First-principles data

[PBEsol] EuBi3 [P4/mmm]: average volume per atom = 29.8 Å3/atom
[LDA] SnMgO2, free-standing 2D crystal, -1% equibiaxial in-plane strain (remark: doubtful: it relaxed to a cell whose proportions differ from the given one's by over 8%): conduction band minimum below the vacuum level = 3.23 eV
[AM05] LiCaCu4 [Cmmm] (remark: without LO-TO splitting): maximum zone-center phonon frequency (no LO-TO splitting) = 445 cm⁻¹
[PBE] InH3O3 [P63/m]: computed energy band gap = 2.37 eV [experiment: InH3O3 (Im-3): band gap 5.15 eV]
[LDA] ordered Sn0.125Si0.875C [P3m1]: average volume per atom = 10.9 Å3/atom
[PET-MAD-S 1.6 (machine-learned potential)] YFe2Si2 [I4/mmm]: incompressibility = 133 GPa
[PET-OMAD-S (machine-learned potential)] Ta2ZrMoC2 [P3m1]: GH = 77.58 GPa, Young's modulus (Voigt–Reuss–Hill average) = 207.0 GPa, elastic modulus C11 = 382.3 GPa, elastic modulus C12 = 110.7 GPa, elastic modulus C13 = 127.7 GPa, elastic modulus C33 = 371.9 GPa
[PBEsol] GdB6 [Pm-3m]: average volume per atom = 9.8 Å3/atom [experiment: volume 9.93 Å³/atom (diffraction)]